{"compound": "PdGa5", "space_group": "I4/mcm", "method": "PBEsol", "cell length a [angstrom]": 6.398, "cell parameter along the c axis [angstrom]": 9.947, "measured": "a = 6.448, c = 10.003 Å (diffraction)"}
{"compound": "CdZnSeTe", "space_group": "P3m1", "method": "PET-OMat-S (machine-learned potential)", "volume per atom [Å^3/atom]": 29.7}
{"compound": "Ge2SbBiS5", "space_group": "P3m1, no. 156", "system": "atomically thin sheet, 1-layer", "method": "HSE06@PBE", "remark": "doubtful", "E_vac − E_VBM [eV]": 6.00}
{"compound": "Hf2Zr2N3(11-20)", "space_group": "R3m, no. 160", "system": "d_slab = 4.8 Å", "method": "PBE", "work function φ [eV]": 3.31}
{"compound": "ordered Ge0.0625Si0.9375", "space_group": "Amm2, no. 38", "system": "P_Si (site 10 of 11), site fraction 1/30", "method": "LDA", "remark": "doubtful: it includes the strain energy of another functional's geometry", "substitution energy [eV]": 0.09}
{"compound": "ordered Hf0.75Zr0.25N", "space_group": "P4/mmm, no. 123", "system": "V_Zr^×, 32-site supercell, all Δμ = 0 relative to the elemental phases", "method": "LAK", "remark": "doubtful: it includes the strain energy of another functional's geometry", "formation energy E_f [eV]": 1.11}
{"compound": "W3Ge2Si4(010)", "space_group": "Fmm2, no. 42", "system": "d_slab = 20.6 Å", "method": "LDA", "average DOS within approximately ±0.2 eV of the Fermi level [states/eV per atom]": 0.411}
{"compound": "Ba3CaBi4S8F4", "system": "sheet", "method": "r2SCAN", "remark": "doubtful", "E_vac − E_VBM [eV]": 5.06}
{"compound": "Cu2ZrWO6", "space_group": "R-3, no. 148", "method": "PBEsol", "remark": "doubtful", "hole effective mass (harmonic mean over directions) [mₑ]": 2.932}
{"compound": "In", "space_group": "Cmce", "system": "(001) surface, 10.1 Å film", "method": "PBEsol", "work function φ [eV]": 3.93, "measured": "In (I4/mmm): work function = 4.2 eV (clean surface in vacuum)"}
{"compound": "ordered Cd0.875Zn0.125Se", "space_group": "P3m1, no. 156", "system": "Ag_Cd (site 5 of 7), site fraction 1/21", "method": "PBEsol", "cell length a [angstrom]": 4.251, "cell parameter along the c axis [angstrom]": 27.98, "average distance from the dopant site to its 4 nearest neighbors [angstrom]": 2.572, "lattice volume change on a per-atom basis [%]": -0.496}
{"compound": "Y3NiPd2Al3", "space_group": "P-6", "method": "revPBE", "remark": "doubtful: it includes the strain energy of another functional's geometry", "alloy formation enthalpy from the P-62m parent compounds YPdAl and YNiAl [meV per atom]": 11.65}
{"compound": "PbCdSSe", "space_group": "P3m1, no. 156", "system": "Tl_Cd, site fraction 1/9", "method": "rev-vdW-DF2", "remark": "doubtful", "substitution energy [eV]": 0.77}
{"compound": "gamma-iron orthosilicate", "space_group": "Fd-3m, no. 227", "system": "B_Si, site fraction 1/4", "method": "LDA", "substitution energy [eV]": 1.44}
{"compound": "Li4Na2HgPb", "space_group": "P4/mmm, no. 123", "method": "PBEsol", "average DOS within approximately ±0.4 eV of the Fermi level [states/eV per atom]": 0.401}
{"compound": "tantalum carbide (TaC)", "system": "(001)-oriented film, t ≈ 9 Å, outermost Ta atoms replaced with Ti", "method": "SCAN", "average DOS within approximately ±0.2 eV of the Fermi level [states/eV per atom]": 0.257}
{"compound": "SnSiGe2", "space_group": "R3m", "system": "neutral Ge-on-Si antisite, 28-atom cell", "method": "PBE", "mean outward NN displacement Δr around the defect [angstrom]": 0.051, "largest host-atom relaxation distance [angstrom]": 0.052}
{"compound": "ZrSnS4", "space_group": "P2/m, no. 10", "system": "atomically thin sheet, 1-layer", "method": "HSE06", "calculated bandgap [eV]": 1.16}
{"compound": "Co2AgCu", "space_group": "P4mm, no. 99", "method": "MACE-MPA-0 (machine-learned potential)", "formation energy [eV atom⁻¹]": 0.19}
{"compound": "ordered Zn0.25Hg0.75S", "space_group": "P-43m, no. 215", "method": "PBE", "remark": "doubtful: it includes the strain energy of another functional's geometry", "alloy formation enthalpy from the F-43m parent compounds ZnS and HgS [meV per atom]": 15.33}
{"compound": "Mo2Se2STe", "system": "sheet", "method": "LDA", "formation energy [eV atom⁻¹]": -0.66}
{"compound": "HfWC(11-20)", "space_group": "P3m1, no. 156", "system": "d_slab = 6.2 Å", "method": "PBEsol", "surface energy per unit area [J m⁻²]": 3.28}
{"compound": "strontium carbonate (SrCO3)", "space_group": "Pnma, no. 62", "system": "(110) slab, d_slab = 5.6 Å", "method": "PBE", "mean nearest-neighbour (NN) spacing [angstrom]": 1.515, "distance between the top and bottom atomic planes of the slab [angstrom]": 5.647, "min. internuclear distance [angstrom]": 1.274}
{"compound": "CuBiOTe", "space_group": "P4/nmm, no. 129", "system": "Sb_Te, site fraction 1/8", "method": "SCAN", "remark": "doubtful: it includes the strain energy of another functional's geometry", "substitution energy [eV]": 0.62}